Compound & Space group & Case & Functional & Volume [A^3/atom] & lab value \\
\hline
Na3Ag3Sb2 (sodium silver antimonide) & R-3m & +2% uniaxial strain along [0001] & DFT (r2SCAN) & 26.2 & - \\
Ba2Ag2SeTeF2 & P4mm & +1.5% biaxial strain in the (100) plane & DFT-PBEsol & 23.1 & - \\
In3Al2NP4 & Imm2 & - & DFT-PBEsol & 20.8 & - \\
Cu2Sb (copper antimonide) & Fm-3m & - & AM05 & 18.2 & Cu2Sb (P4/nmm): volume 16.28 Å³/atom (diffraction) \\